GGA-PBE run on TaVN₂ (P-6m2), in the unit cell of TaNbN₂ (remark: doubtful) finished: density of states N(E) averaged over approximately EF ± 0.2 eV = 0.085 states/eV per atom
rSCAN run on Ti₂InN MAX phase, -2.25% uniaxial strain parallel to [11-20] finished: density of states N(E) averaged over approximately EF ± 0.2 eV = 0.486 states/eV per atom
LDA run on titanium aluminide (R-3m) finished: density of states N(E) averaged over approximately EF ± 0.2 eV = 1.048 states/eV per atom, ⟨vF⟩ = 3.068 10⁵ m/s
r²SCAN run on CaCu₅ (P6/mmm) finished: density of states N(E) averaged over approximately EF ± 0.2 eV = 0.408 states/eV per atom, G_VRH = 44.99 GPa, Young's modulus (Voigt–Reuss–Hill average) = 117.9 GPa, elastic constant C11 = 147.3 GPa, elastic constant C12 = 71.57 GPa, elastic constant C13 = 77.39 GPa
GGA-PBEsol run on Sn₃Ge₂Si (Cm) finished: density of states N(E) averaged over approximately EF ± 0.2 eV = 0.069 states/eV per atom
GGA-PBE run on layered perovskite distrontium ruthenate (I4/mmm), strained +2.25% in shear between [100] and [001] finished: density of states N(E) averaged over approximately EF ± 0.2 eV = 0.508 states/eV per atom, degree of spin polarisation around EF = 9.54 %, highest spin moment of any atom = 0.193 μB, energy relative to the unstrained structure = 1.358 meV/atom, shear stress σs = 1.386 GPa
LDA run on TiReS₄ (P-6m2), under 6 GPa finished: density of states N(E) averaged over approximately EF ± 0.2 eV = 0.756 states/eV per atom
r²SCAN run on TaCo (Pm-3m) (remark: not the ground state) finished: density of states N(E) averaged over approximately EF ± 0.2 eV = 0.306 states/eV per atom, ⟨vF⟩ = 4.735 10⁵ m/s, degree of spin polarisation around EF = 36.49 %, G_VRH = 98.97 GPa, Young's modulus (Voigt–Reuss–Hill average) = 258.2 GPa, elastic constant C11 = 338.4 GPa
GGA-PBEsol run on YNi2Si2 (I4/mmm), +2.25% biaxial strain in the (001) plane, other dimensions held finished: density of states N(E) averaged over approximately EF ± 0.2 eV = 0.597 states/eV per atom, energy relative to the unstrained structure = 14.10 meV/atom, mean in-plane stress (negative in compression) = 6.651 GPa
SCAN run on GePb3 (P-4m2), at 2 GPa finished: density of states N(E) averaged over approximately EF ± 0.2 eV = 0.247 states/eV per atom
LDA run on SnGe (Imm2) finished: density of states N(E) averaged over approximately EF ± 0.2 eV = 0.118 states/eV per atom
GGA-PBEsol run on Ni2MnIn (Fm-3m) finished: density of states N(E) averaged over approximately EF ± 0.2 eV = 0.695 states/eV per atom, ⟨vF⟩ = 4.609 10⁵ m/s, degree of spin polarisation around EF = -34.12 %, highest spin moment of any atom = 3.533 μB [observed: ordered moment = 3.7 μB (for Mn, 15 K, XMCD)]